Computed values

Crystal	Symmetry	Case	Functional	Remark	Result	experiment
Y2CuZn	P4/mmm	-	DFT (r2SCAN)	-	energy of formation -0.32 eV per atom	-
CoPt8	I4/mmm	-	DFT (PBEsol)	doubtful: two programs disagree under PBEsol	net moment 0.43 μB per atom	-
trigonal Co₂Zn₂Si	P-3m1	-	MACE-MPA-0 (machine-learned potential)	-	energy of formation -0.22 eV per atom	-
cubic PdTl₂Br₆	Fm-3m	-	B1WC	-	calculated band gap 1.35 eV	-
trigonal HfNb₂S₆	P-31m	-	rVV10	-	density of states within about 0.2 eV of the Fermi level 0.589 states/eV per atom	-
tetragonal Hf₂NbCN₂	I4mm	-	HSE12s+SOC	-	calculated band gap 0.00 eV	-
Mn3Pb	Fm-3m	on the lattice of Mn3Ge	DFT (PBEsol)	doubtful; without LO-TO splitting	top optical phonon 328 cm⁻¹	-
chalcopyrite-type ZnSiP₂	-	-	GAM	-	energy of formation -0.22 eV per atom	formation enthalpy = -123.9 kJ/mol
MoAu2Cu	P4/mmm	-	DFT (r2SCAN)	without LO-TO splitting	top optical phonon 195 cm⁻¹	-
tetragonal Y₂CuSn	P4/mmm	on the lattice of Y2AgSn	hybrid DFT (HSE06)	-	lowest optical phonon at the zone centre (negative if imaginary) 35.55 cm⁻¹	-
hexagonal ordered CaZnSi₀.₅Ge₀.₅	P-6m2	-	DFT (PBEsol)	-	bulk modulus 57 GPa	-
antifluorite Mg₂Si	-	at 1.5 GPa	DFT (r2SCAN)	-	volume 20.6 Å³ per atom	Mg2Si (Fm-3m) at ambient pressure: volume = 21.22 Å³/atom (diffraction)
Ti3Cd	P63/mmc	-	DFT (PBEsol)	doubtful	resistivity at 300 K 126.1 μΩ cm	-
PdPb2	I4/mcm	-	DFT (r2SCAN)	without LO-TO splitting	top optical phonon 136 cm⁻¹	-
rhombohedral NaScAg₂Cl₆	R3	-	MACE-MPA-0 (machine-learned potential)	-	volume 25.0 Å³ per atom	-
Mg2AuSn	P4/mmm	-	hybrid DFT (HSE06)	without LO-TO splitting	top optical phonon 248 cm⁻¹	-